Calculated properties

## ordered InAs0.75P0.25 (space group P-43m)
PET-MAD-S 1.6 (machine-learned potential) results
shear modulus (Hill average): 25.29 GPa
Young's modulus (Hill average): 66.17 GPa
elastic constant C11: 78.69 GPa
elastic constant C12: 47.06 GPa
elastic constant C44: 34.63 GPa

## Mg2Zn3O5 (space group R-3m), at 9 GPa
DFT-PBE results
lattice constant a: 2.992 Å
lattice constant c: 36.65 Å
density: 5.695 g/cm³
mean distance to the nearest neighbour: 2.108 Å
shortest distance from O to its first shell of neighbours: 2.084 Å
longest distance from O to its first shell of neighbours: 2.137 Å

## TiSiC2 (space group R3m), -1.5% (0001) biaxial strain
PET-OMat-S+D3(BJ) (machine-learned potential) results
lowest optical phonon at the zone centre (negative if imaginary): 146.1 cm⁻¹

## Ba2Ag2PBi (space group P-6m2), -1.5% (11-20) biaxial strain
DFT-PBEsol results
volume: 28.1 Å³/atom

## BiSbSeTe2, nanosheet, -1.5% equibiaxial in-plane strain
r²SCAN+D3(BJ) results
electron effective mass: 0.11 m_e

## BiAlO3 (space group R3m), -1.5% biaxial strain in the (0001) plane
mBJ results
electron effective mass: 0.35 m_e

## InAlO3 (space group Cm), -2.25% [001] uniaxial strain
PW91 results
calculated band gap: 1.68 eV

## NaMo6Se8 (space group R-3), +3% biaxial strain in the (10-10) plane
DFT-PBEsol results
volume: 20.8 Å³/atom
measured: unstrained NaMo6Se8 (R-3): volume 20.66 Å³/atom (300 K, diffraction)